When N3NbTaZr [P3m1] is calculated with PBE, the volume is 11.2 Å³/atom. When Al2InN2Sb [Imm2] is calculated with PBEsol, the volume is 16.5 Å³/atom. We ran PBEsol on CN2Nb4 [I-4m2] and found that its volume is 11.9 Å³/atom. When ordered Ba0.5Sr0.5Zr0.5Ti0.5O3 [Pmm2] (2 + 2 superlattice) is calculated with MACE-MPA-0 (machine-learned potential), the volume is 14.1 Å³/atom. When Cu3IrNiPt [P3m1] (2 + 2 superlattice) is calculated with SevenNet-0 (machine-learned potential), the volume is 13.1 Å³/atom. When NaCl-type SZn is calculated with r²SCAN, the volume is 16.2 Å³/atom. When SZn (4-layer polytype, P63mc) is measured, the volume is 19.81 Å³/atom (diffraction). When ordered In0.75Ga0.25As [R3m] is calculated with PET-OMat-S (machine-learned potential), the volume is 28.2 Å³/atom. We ran PBE on Cl2Pb [P4_2/mnm] and found that its volume is 34.6 Å³/atom. In experiments on Cl2Pb (Pnma), the volume is 25.91 Å³/atom (diffraction). When Al4TiW [F-43m] is calculated with EAM (force field), the volume is 16.5 Å³/atom. We ran PBE on CRu3Sc [Pm-3m] and found that its volume is 13.5 Å³/atom. When ordered Zr0.5Ti0.5Si [Pmn2_1] is calculated with PW91, the volume is 16.5 Å³/atom. We ran r²SCAN on AsCoNiP [P-3m1] (2 + 2 superlattice) and found that its volume is 12.9 Å³/atom.